formula, symmetry, system, method, remark, result, experiment
danburite (CaSi2B2O8), -, -, RPBE, -, V/N 11.2 Å3/atom, volume = 10.46 Å³/atom (diffraction)
Ru4LaP12, Im-3, -, revTPSS, -, V/N 15.3 Å3/atom, -
Th2Se5, Pbcn, using the r²SCAN-relaxed structure, HSE06 with spin-orbit coupling, -, calculated E_gap 1.33 eV, -
KTP-type thallium titanyl phosphate, -, -, HSE06+D3, D3 may have made this false, ε_inf 3.88, -
tetragonal dimanganese antimonide, P4/nmm, -, DFT-PBE, -, a 3.925 Å; c-axis length 6.434 Å, "a = 4.078, c = 6.557 Å (Cu2Sb type)"
CuH, P63mc, -, r2SCANh, -, calculated E_gap 1.37 eV, -
cubic SrF2, Fm-3m, -, DFT-PBE, -, bulk modulus K 65 GPa, bulk modulus = 71.3 GPa
ZrSeS, P3m1, -, PBE0, -, calculated lowest direct bandgap 2.72 eV, -